{"compound": "Ga1 In1 Te2", "space_group": "P3m1", "system": "two-dimensional crystal, number of layers: 2", "method": "HSE06+D3", "computed smallest direct gap [eV]": 1.635}
{"compound": "CdZnGe2O6", "space_group": "C2/c", "system": "(001) surface, 10.6 Å film", "method": "r²SCAN", "computed smallest direct gap [eV]": 2.216}
{"compound": "BeZnTe2", "space_group": "P3m1", "system": "(11-20) surface, 4.1 Å film", "method": "HSE", "computed smallest direct gap [eV]": 3.726}
{"compound": "In2GaAlSe6", "space_group": "C2/c", "system": "(001) surface, 7.9 Å film", "method": "GGA-PBEsol", "computed smallest direct gap [eV]": 1.433}
{"compound": "At1 Ca1 F1", "space_group": "P4/nmm", "system": "two-dimensional crystal, number of layers: 2", "method": "vdW-DF2", "computed smallest direct gap [eV]": 3.296}
{"compound": "Sc2Se3", "space_group": "P21/m", "system": "(100) surface, 13.0 Å film", "measured": "bulk Sc2Se3 (Fddd): band gap 2.13 eV", "method": "HISS", "computed smallest direct gap [eV]": 2.348}
{"compound": "Ac1 La1 S4", "space_group": "Cm", "method": "GGA-PBEsol", "computed smallest direct gap [eV]": 2.437}
{"compound": "Al2PAs", "space_group": "I-42d", "system": "(110) surface, 5.9 Å film", "method": "GGA-PBEsol", "computed smallest direct gap [eV]": 0.272}
{"compound": "strontium zinc oxide (100)", "space_group": "Pnma", "system": "8.7 Å thin film", "measured": "SrZnO2 (Pnma): band gap 3.95 eV (nanostructure, optical absorption edge)", "method": "HSE03", "remark": "doubtful: the cells may differ in a second way, such as a distortion that only some of them made, so their differences needn't come from the stated change", "computed smallest direct gap [eV]": 2.552}
{"compound": "Ba2 F6 Mg1 (100)", "space_group": "I4/mmm", "system": "4.0 Å thin film", "method": "HSE12s+SOC", "computed smallest direct gap [eV]": 8.706}
{"compound": "Cs1 Rb1 Se4 Y2", "space_group": "P-6m2", "method": "HSE", "computed smallest direct gap [eV]": 3.607}
{"compound": "Cd4HgSeTe4", "space_group": "Cm", "system": "(010) surface, 9.1 Å film", "method": "HSE", "computed smallest direct gap [eV]": 1.897}
{"compound": "As3 Ga6 P2 Sb1", "space_group": "Cm", "method": "HSE", "computed smallest direct gap [eV]": 1.106}
{"compound": "In1 Sc1 Se2 (11-20)", "space_group": "R3m", "system": "5.7 Å thin film", "method": "HSE", "computed smallest direct gap [eV]": 1.736}
{"compound": "PtSn2Nb2S10", "space_group": "Cm", "system": "sheet, 1 layer", "method": "HISS", "computed smallest direct gap [eV]": 0.515}
{"compound": "ramsdellite TiO2", "space_group": "Pnma", "system": "(100) surface, 18.8 Å film", "measured": "bulk TiO2 (anatase, I41/amd): smallest direct gap 3.5 eV", "method": "MS2", "computed smallest direct gap [eV]": 3.163}
{"compound": "Fr1 Li1 Mg1 Te2 (100)", "space_group": "I-4m2", "system": "6.9 Å thin film", "method": "r2SCAN+D3(BJ)-ATM", "remark": "doubtful: the cells may differ in a second way, such as a distortion that only some of them made, so their differences needn't come from the stated change", "computed smallest direct gap [eV]": 1.710}
{"compound": "Al1 Ga2 In1 S6 (001)", "space_group": "C2/c", "system": "6.2 Å thin film", "method": "HSE", "computed smallest direct gap [eV]": 3.178}
{"compound": "Cd1 Hg1 Te2", "space_group": "P2_1/c", "method": "r2SCAN+D3(BJ)", "computed smallest direct gap [eV]": 0.808}
{"compound": "bismuth indate (11-20)", "space_group": "R3c", "system": "8.8 Å thin film", "method": "HISS+SOC", "computed smallest direct gap [eV]": 4.019}
{"compound": "B1 Cu1 Se2", "space_group": "Pna2_1", "method": "HSE", "computed smallest direct gap [eV]": 2.992}
{"compound": "B1 Ca1 N3 Sr2 (110)", "space_group": "P4/mmm", "system": "10.4 Å thin film", "method": "HISS", "computed smallest direct gap [eV]": 1.935}
{"compound": "Pb3 Se1 Sn2 Te4 (110)", "space_group": "I4/mmm", "system": "12.6 Å thin film", "method": "HSE", "computed smallest direct gap [eV]": 0.881}
{"compound": "antifluorite magnesium germanide (110)", "space_group": "Fm-3m", "system": "9.0 Å thin film", "measured": "bulk Mg2Ge (fluorite, Fm-3m): smallest direct gap 1.6 eV (Γ15 to Γ1 transition, from optical spectra)", "method": "LDA", "computed smallest direct gap [eV]": 0.236}